First-principles data

formula	space group	theory	V/N [Å³ per atom]	measured
Be2C	Fm-3m	DFT (r2SCAN)	6.7	volume = 6.77 Å³/atom (diffraction)
V	No. 229	DFT (r2SCAN)	13.3	volume = 13.83 Å³/atom (diffraction)
BaV<sub>6</sub>O<sub>11</sub>	No. 194	MS2	10.8	-
alpha-CuN<sub>3</sub>	-	BEEF-vdW	19.0	-